First-principles data

## Lu3NbO7 (Pnma)
LDA results
remark: doubtful
average electron effective mass: 2.57 mₑ

## Ti<sub>2</sub>Hf<sub>2</sub>O<sub>7</sub> (C2/m, No. 12)
PBEsol+DMFT results
calculated electronic band gap: 1.0 eV

## Co<sub>5</sub>Cu (P2/m, No. 10), biaxially strained by +1.5% in the (010) plane
PBEsol results
net spin moment: 1.3 μB per atom

## C<sub>20</sub>H<sub>16</sub>Br<sub>4</sub>FeS<sub>8</sub>Se<sub>8</sub> (P-1, No. 2), biaxially strained by -1.6% in the (010) plane
r²SCAN+D3(BJ) results
lattice parameter a: 6.551 Å
b-axis length: 8.261 Å
unit-cell edge length c: 32.69 Å
crystal density: 2.862 g/cm³
nearest-neighbor distance averaged over all atoms: 1.459 Å
shortest Fe–neighbor distance in the first coordination shell: 2.342 Å

## LaZnGa (Ima2, No. 46)
PET-OMat-S (machine-learned potential) results
remark: without LO-TO splitting
ω<sub>max</sub>(Γ): 183 cm^-1

## TeSeO4 (Pmm2)
MACE-MPA-0+D3(BJ) (machine-learned potential) results
total energy with respect to the Pmmn-ordered phase: 1.437 meV atom⁻¹

## TaAg<sub>3</sub> (P4/nmm, No. 129)
HSE06 results
calculated electronic band gap: 0.0 eV

## Ir3PtPd3Al (C2/c)
r²SCAN results
electronic DOS in a window of about ±0.4 eV centered on the Fermi energy: 0.936 states/eV per atom
modulus of rigidity (Hill average): 103.0 GPa
Hill-averaged Young's modulus: 272.8 GPa
Poisson's ratio (Hill): 0.324
longitudinal acoustic velocity (polycrystalline average): 4.959 km/s
speed of sound (shear waves, polycrystal): 2.531 km/s

## Na<sub>2</sub>MgCl<sub>2</sub>Br<sub>2</sub> (Cmmm, No. 65)
SevenNet-0+D3(BJ) (machine-learned potential) results
compression modulus: 21 GPa

## MgCdZnSe<sub>3</sub> (P6<sub>3</sub>mc, No. 186), 6 GPa
evGW0@r²SCAN results
onset energy of strong light absorption (abs. coeff. 10/μm): 4.156 eV
reflectance at 589 nm: 16.56 %
index of refraction at 589 nm: 2.372
imaginary refractive index (589 nm): 0.000
index of refraction at 193 nm: 2.779
imaginary refractive index (193 nm): 1.532

## Na<sub>4</sub>Cd<sub>4</sub>P<sub>2</sub>BiSb (Pm, No. 6)
PBEsol results
lattice parameter a: 8.146 Å
b-axis length: 4.723 Å
unit-cell edge length c: 8.175 Å
crystal density: 5.233 g/cm³
nearest-neighbor distance averaged over all atoms: 2.787 Å
conventional unit-cell parameter β: 109.5 °

## UCu<sub>2</sub>Si<sub>2</sub> (I4/mmm, No. 139)
HSE12 results
net spin moment: 0.0 μB per atom
experiment: saturation moment per atom 0.35 μB (single crystal, 2 K, magnetisation)

## TiAlMo<sub>12</sub> (P2/m, No. 10), 6 GPa
r²SCAN results
longest Mo bond length in the first coordination shell: 3.147 Å
dilatation ΔV/V: -2.315 %

## CoNi5O8 (F-43m)
mBEEF results
remark: doubtful: it includes the strain energy of another functional's geometry
ΔH<sub>f</sub>: -1.1 eV per atom

## BaLa<sub>5</sub>Se<sub>8</sub> (I-4, No. 82)
SevenNet-0 (machine-learned potential) results
ΔH<sub>f</sub>: -2.1 eV per atom

## La<sub>2</sub>SiBr<sub>2</sub> (P-3m1, No. 164)
r²SCAN+D3(BJ) results
modulus of rigidity (Hill average): 14.72 GPa
Hill-averaged Young's modulus: 37.07 GPa
elastic modulus C<sub>11</sub>: 67.26 GPa
elastic modulus C<sub>12</sub>: 21.87 GPa
elastic modulus C<sub>13</sub>: 14.26 GPa

## ordered Mg<sub>2</sub>TeI<sub>1.5</sub>Br<sub>0.5</sub> (Cm, No. 8)
r²SCAN+D3(BJ)-ATM results
lowest ω<sub>opt</sub>(Γ) (< 0 if imaginary): 48.62 cm^-1
mean electronic dielectric constant ε<sub>∞</sub>: 4.728
long-wavelength refractive index n<sub>∞</sub> averaged over polarisation directions: 2.174

## Sr6ZnGa (Cmmm)
optB86b-vdW results
electronic DOS in a window of about ±0.2 eV centered on the Fermi energy: 0.826 states/eV per atom

## YSc<sub>2</sub>In<sub>2</sub>N<sub>5</sub> (R3m, No. 160), +0.5% uniaxial deformation along [0001]
PBEsol results
V/N: 12 Å^3/atom

## NpNi<sub>2</sub>Ge<sub>2</sub> (I4/mmm, No. 139)
PBEsol+SOC results
remark: not the ground state
net spin moment: 0.6 μB per atom

## SrAg<sub>3</sub> (Pmmn, No. 59)
PBEsol results
ΔH<sub>f</sub>: -0.2 eV per atom

## L12 VRh<sub>3</sub>, biaxially strained by +2.4% in the (111) plane
CHGNet 0.3.0 (machine-learned potential) results
V/N: 14 Å^3/atom
experiment: unstrained VRh3 (Pm-3m): volume 13.66 Å³/atom (diffraction)

## MgMnO<sub>2</sub> (P2<sub>1</sub>/m, No. 11), shear strain of +1.5% between the [100] and [010] directions
PBEsol results
calculated electronic band gap: 1.1 eV

## VRu<sub>7</sub> (Fm-3m, No. 225), at the lattice parameters of VNi<sub>7</sub>
optB86b-vdW results
remark: doubtful
electronic DOS in a window of about ±0.2 eV centered on the Fermi energy: 0.792 states/eV per atom